First-principles data

Within HSE06 hybrid DFT, a free-standing 2D crystal of MoTe₂ (bilayer, one layer rotated by 180°, Te at the hollow site) is found to have an ionization potential of 5.22 eV. Within r2SCAN+SOC, LaThZn₄ (Pmmm, no. 47) (1/1 superlattice) (remark: doubtful: it includes the strain energy of another functional's geometry) is found to have a ΔHf of -0.34 eV/atom. HfTiO₄ (P4̄2₁m, no. 113) (2/2 superlattice) was studied in DFT (PBEsol), where its static relative permittivity equals 137.2. In the lab, HfTiO4 (phase not stated) shows a static permittivity of 34.6 (ceramic, furnace-cooled (low) form). A free-standing 2D crystal of IrO₂ (bilayer, 180° twist, O above subsurface O) was studied in r2SCAN+D3(BJ), where its calculated electronic band gap equals 0.00 eV. Within DFT (PBEsol), MnFeC2O6 (R32) (2 + 2 superlattice) (remark: not the ground state) is found to have a volumetric mass density of 3.932 g/cm^3, an avg. NN distance rNN of 1.461 angstrom, a cell parameter a of 4.715 angstrom, a lattice constant c of 30.37 angstrom, an average distance from Fe to its 6 nearest neighbors of 2.116 angstrom and an average distance from Mn to its 6 nearest neighbors of 2.170 angstrom. Within PET-OMat-S (machine-learned potential), Sc₂GaN₃ (Immm, no. 71) is found to have an average volume per atom of 11.0 Å3/atom. Ba₂Ag₂BiAs (P6̄m2, no. 187) (1/1 superlattice) was studied in DFT-LDA, where its electronic density of states near the Fermi level (within about 0.4 eV) equals 0.110 states/eV per atom. Within PET-OMAD-S (machine-learned potential), zincblende GaN is found to have an average volume per atom of 11.4 Å3/atom. In experiments on GaN (P63mc), the volume is 11.52 Å³/atom (diffraction). NbWS4 (P-6m2) was studied in GFN1-xTB (tight binding), where its average volume per atom equals 16.8 Å3/atom. Within HSE06@PBE, Y₄AlGaN₆ (P3̄m1, no. 164) (2/2 superlattice) is found to have a calculated electronic band gap of 1.81 eV. Within DFT (PBEsol), Zr₂Ta₂C₂PN (P4/mmm, no. 123) (2/2 superlattice) is found to have an electronic density of states near the Fermi level (within about 0.4 eV) of 0.344 states/eV per atom. face-centered cubic Cu was studied in RPBE, where its electronic density of states near the Fermi level (within about 0.4 eV) equals 0.293 states/eV per atom, its direction-averaged ωp equals 9.068 eV and its orientationally averaged ρλ figure of merit equals 6.791 10⁻¹⁶ Ω m². In the lab, it shows a plasma energy of 9.3 eV (optical constants). TaPbS₂ (P6₃/mmc, no. 194) was studied in SCAN (remark: doubtful: it includes the strain energy of another functional's geometry), where its ΔHf equals -0.97 eV/atom. Within PBE+D3(BJ), a sheet of Bi2Se2Te is found to have an ionization potential of 5.90 eV. A free-standing 2D crystal of WSSe (2L, parallel, top-layer Se over bottom-layer S) was studied in vdW-DF (remark: doubtful), where its electron affinity equals 5.21 eV. Ta₂SnPbS₄ (P6̄m2, no. 187) (2/2 superlattice) was studied in PET-MAD-S 1.6 (machine-learned potential), where its ΔHf equals -1.00 eV/atom. Within DFT (PBE), Pb₂Sn₂SeSTe₂ (Pm, no. 6) (1/1 superlattice) (remark: doubtful: the gap is so narrow that the bands may be inverted) is found to have an electron band mass of 0.14 m_e. A sheet of WSTe (two layers, turned 180°, S over W) was studied in PBE+D3(BJ) (remark: doubtful), where its electron affinity equals 3.01 eV. WSiGe (Pmmn) (2 + 2 superlattice) was studied in DFT (PBE), where its volumetric mass density equals 10.83 g/cm^3, its avg. NN distance rNN equals 2.642 angstrom, its cell parameter a equals 3.280 angstrom, its unit-cell edge length b equals 8.072 angstrom, its lattice constant c equals 6.593 angstrom and its average distance from Si to its 10 nearest neighbors equals 2.666 angstrom. Ti2CoCu (P4/nmm) was studied in PET-OMat-S (machine-learned potential), where its elastic modulus C44 equals 74.26 GPa, its Hill-averaged Poisson ratio equals 0.307, its longitudinal sound speed in the polycrystalline material equals 5.816 km s⁻¹, its speed of sound (shear waves, polycrystal) equals 3.067 km s⁻¹ and its θD^el equals 425.1 K. Within r2SCAN+D3(BJ), HfSnCl₈ (P2, no. 3) (1/1 superlattice) (remark: doubtful) is found to have a mh* (harmonic average over directions) of 2.360 m_e. tetragonal rutile VO₂ was studied in DFT (PBE), where its electronic density of states near the Fermi level (within about 0.4 eV) equals 0.502 states/eV per atom, its near-EF spin polarization equals 89.73 % and its largest local spin magnetic moment μ_spin equals 0.839 μ_B. Cd₂Mg₂SeTe₃ (Pmm2, no. 25) was studied in DFT (PBE), where its mh* (harmonic average over directions) equals 0.303 m_e. Hf₂SiGeO₈ (Cmmm, no. 65) (1/1 superlattice) was studied in DFT (PBEsol), where its average volume per atom equals 10.5 Å3/atom.